First-principles data

Formula	Symmetry	Case	Theory	Remark	Highest-frequency Γ mode without LO–TO splitting [cm⁻¹]	experiment
AlGa₂As₃	Imm2	uniaxial strain ∥ [010]: +1%	DFT (PBEsol)	without LO-TO splitting	353	-
Sc₄YN₅	R3̄m	-	SevenNet-0 (machine-learned potential)	without LO-TO splitting	641	-
ReSnS₄	P6̄m2	-	vdW-DF-C09	without LO-TO splitting	394	-
Al₆RhIr	P6̄m2	-	PET-OMAD-S (machine-learned potential)	without LO-TO splitting	414	-
HfZrO4	P-4m2	at 2 GPa	PET-OMat-S (machine-learned potential)	without LO-TO splitting	647	-
Na4MnTe2Cl2	I4/mmm	-	SevenNet-l3i5 (machine-learned potential)	not the ground state; without LO-TO splitting	256	-
Zn₃CdSO₃	Pm	-	DFT (PBEsol)	without LO-TO splitting	531	-
Cu2InAlO4	C2/m	+0.5% biaxial strain in the (001) plane	DFT (PBEsol)	without LO-TO splitting	697	-
Al₁₀NbW	P312	-	SevenNet-l3i5 (machine-learned potential)	without LO-TO splitting	323	-
Ru₆MoCr	Pmm2	-	PET-OMat-S (machine-learned potential)	without LO-TO splitting	234	-
NiRuMo₆	Pm3̄	-	DFT (PBEsol)	without LO-TO splitting	289	-
ordered Hf₀.₇₅Zr₀.₂₅S₁.₅Se₀.₅	Cm	-	MACE-MPA-0+D3(BJ) (machine-learned potential)	without LO-TO splitting	324	-
ZnO	F-43m	-0.5% biaxial strain in the (111) plane	PET-OMat-S (machine-learned potential)	without LO-TO splitting	367	ZnO (P63mc): highest zone-centre phonon = 552 cm⁻¹ (the silent B1 mode, at 10 K, by inelastic neutron scattering, on a single crystal)
Ti3InN4	Pm-3m	-	DFT (PBEsol)	without LO-TO splitting	626	-
InGaSb2	P3m1	+1% biaxial strain in the (0001) plane	CHGNet 0.3.0 (machine-learned potential)	without LO-TO splitting	149	-
Na3Au	Fm-3m	-	PET-OMat-S (machine-learned potential)	without LO-TO splitting	158	-